Calculated properties

According to HSE06, Cu2GeTe3 (Imm2) (+1% uniaxial strain along [001], other dimensions held) has a DOS within ~0.2 eV of E_F of 0.070 states/eV per atom. According to r2SCAN, Al3Y2 (Cmcm, orthorhombic) has a DOS within ~0.2 eV of E_F of 0.724 states/eV per atom, a Hill shear modulus of 53.32 GPa, a VRH-averaged elastic modulus E of 127.9 GPa, a ν_VRH of 0.199, a polycrystalline longitudinal elastic wave velocity v_l of 6.072 km s⁻¹ and a polycrystalline transverse sound velocity of 3.722 km s⁻¹. According to LDA, Ni3Sb (I4/mmm, tetragonal) has a calculated bandgap of 0.0 eV. At the LDA level, In3Bi6SbAs2 (C2/m) (remark: doubtful: it includes the strain energy of another functional's geometry) shows a formation energy of 0.1 eV/atom. At the rev-vdW-DF2 level, ZrOI2 (R3m, rhombohedral) shows a theoretical density of 6.208 g/cc, an average nearest-neighbor distance ⟨d_NN⟩ of 2.637 Å, an a of 3.727 Å, a c-axis lattice parameter of 24.08 Å and an average Zr-site bond length (3 nearest neighbors) of 2.152 Å. According to PBEsol, Cs2AuH5 (I4mm) (-2% biaxial strain in the (001) plane) has a directionally averaged hole effective mass (harmonic mean) of 1.166 m_0, a strain energy E_s of 1.159 meV/atom and an average in-plane stress (tensile positive) of -0.354 GPa. According to HSE06, AuAg2RbS2 (C2/c, monoclinic) has a theoretical density of 5.031 g/cc, an average nearest-neighbor distance ⟨d_NN⟩ of 2.572 Å, an a of 10.27 Å, a lattice parameter b of 6.046 Å, a c-axis lattice parameter of 11.96 Å and a lattice angle β of the conventional cell of 90.56 degrees. According to HSE06, delta-WN (P-6m2) (+4.5% uniaxial strain along [0001]) has a V/N of 10 Å³ per atom. Experiment gives unstrained WN (P-6m2) a volume of 10.23 Å³/atom (diffraction). According to r2SCAN, Co4Zr3Si4 (Immm, orthorhombic) (-2.4% biaxial strain parallel to (001)) has an a of 3.681 Å, a lattice parameter b of 6.272 Å, a c-axis lattice parameter of 12.85 Å, a theoretical density of 6.961 g/cc, an average nearest-neighbor distance ⟨d_NN⟩ of 2.406 Å and a shortest Si–X distance (X in the first shell) of 2.286 Å. At the PET-OMAD-S+D3(BJ) (machine-learned potential) level, MgTe (R-3m, rhombohedral) shows a K_0 of 28 GPa. According to PBEsol, Hf4N (Cmce) (at 10 GPa) has a V/N of 17 Å³ per atom. At the PBEsol level, CdO (P63/mmc) shows a DOS within ~0.2 eV of E_F of 0.191 states/eV per atom and a Fermi velocity averaged over the Fermi surface of 2.026 10⁵ m/s. According to LDA, SnMn3 (P63/mmc, hexagonal) (under an applied pressure of 6 GPa) has a calculated bandgap of 0.0 eV. According to EAM (force field), Ni14PtFe (Amm2, orthorhombic) has a V/N of 11 Å³ per atom. According to HSE06, Cd7MgS7Se (R3m) (remark: doubtful: it includes the strain energy of another functional's geometry) has a formation energy of -0.8 eV/atom. According to PBEsol, TaYO4 (P-4m2, tetragonal) (remark: doubtful) has an effective mass of electrons of 0.65 m_0. According to HSE06, AgSbS2 (Pnma, orthorhombic) (-0.5% biaxial strain parallel to (010)) has a calculated lowest direct bandgap of 1.973 eV, a directionally averaged hole effective mass (harmonic mean) of 1.425 m_0, a strain energy E_s of 0.287 meV/atom and an average in-plane stress (tensile positive) of -0.318 GPa. Experimentally, unstrained AgSbS2 (miargyrite, monoclinic, Cc) has a band gap of 1.72 eV (powder, diffuse reflectance spectroscopy). At the vdW-DF-cx level, CoGeO3 (Cmcm, orthorhombic) (same cell size and shape as MnGeO3) shows a DOS within ~0.2 eV of E_F of 0.512 states/eV per atom, a spin polarization around the Fermi energy of -99.98 % and a maximum local spin moment of 2.549 μ_B. In the lab, unstrained CoGeO3 (C2/c) shows an ordered moment of 2.86 μB (single crystal, for Co, 3 K, single-crystal neutron diffraction). According to SevenNet-0 (machine-learned potential), Bi2RuTiO8 (Amm2, orthorhombic) has a formation energy of -1.5 eV/atom. According to WC, Au4Mo (C2/m, monoclinic) has a DOS within ~0.4 eV of E_F of 0.835 states/eV per atom and a maximum local spin moment of 1.226 μ_B. According to r2SCAN, GaPdNb6 (Pm-3, cubic) has a formation energy of -0.2 eV/atom. At the r2SCAN level, Nb2MoSe8 (C2/m) shows a DOS within ~0.4 eV of E_F of 0.537 states/eV per atom. At the LDA level, CdSnSSe (P2/m, monoclinic) (-2.4% biaxial strain parallel to (001)) shows a strain energy E_s of 7.675 meV/atom and an average in-plane stress (tensile positive) of -2.335 GPa. According to r2SCAN, Ni4Y2MgSi3 (P-4m2, tetragonal) (+0.5% biaxial strain parallel to (110)) has a (110) out-of-plane strain of -0.490 %.